Computed values

Compound	Space group	Theory	Energy of Ce³⁺'s lowest 4f-5d absorption [eV]	Energy of Ce³⁺'s 5d-4f emission [eV]
Cs2LuYSi2S8	P21	PBEsol ΔSCF, scaled to measurement	2.93	2.61